cubic SrSnO3 [Pm-3m] by CHGNet 0.3.0 (machine-learned potential) -> volume 14 Å³/atom; vs observed: SrSnO3 (Pnma): volume 13.07 Å³/atom (diffraction)
NiC2N2S2, sheet by LDA -> mean distance to the nearest neighbour 1.400 Å, height between the outermost atoms 3.009 Å, lattice constant a 3.481 Å, lattice constant b 10.22 Å, mean distance from the Ni site to its 2 nearest neighbours 1.844 Å
orthorhombic tridymite (SiO2) [#20] by non-SCC DFTB (tight binding) -> volume 14 Å³/atom; vs observed: volume 15.08 Å³/atom (diffraction)
SbBN2 [#187], using the AlBN2 cell parameters by TPSS -> density of states within about 0.2 eV of the Fermi level 0.432 states/eV per atom, mean Fermi velocity 4.142 10⁵ m/s
In4P2AsSb [C2] by PBE -> formation energy -0.2 eV/atom
zinc-blende GaAs by r2SCAN -> calculated smallest direct gap 0.944 eV; vs observed: band gap 1.42 eV (cubic, direct)
hexagonal close-packed Mg, biaxially strained by -1.6% in the (11-20) plane by vdW-DF-cx -> density of states within about 0.2 eV of the Fermi level 0.369 states/eV per atom, energy relative to the unstrained cell 3.519 meV/atom, mean in-plane stress, positive in tension -1.486 GPa
Sn4BNS2 [#164] by PET-OMat-S (machine-learned potential) (remark: without LO-TO splitting) -> highest zone-center phonon frequency 360 cm-1
Co9Ag [#38], using the Co9Cu cell parameters by PBE -> net magnetic moment 1.4 μB/atom
Zn2SeTe [P3m1] by LDA -> hole mass (harmonic mean over directions) 0.208 m_e, shear modulus (Hill average) 27.96 GPa, Young's modulus (Hill average) 73.03 GPa, elastic constant C11 102.2 GPa, elastic constant C12 46.51 GPa
ordered GaSe0.5S0.5 [#187] by PBE+D3(BJ) -> hole mass (harmonic mean over directions) 0.296 m_e
ZrW2MoN4 [#10], +1.6% [100] uniaxial strain, lateral dimensions fixed by SevenNet-0 (machine-learned potential) -> energy relative to the unstrained cell 4.435 meV/atom, uniaxial stress, positive in tension 8.122 GPa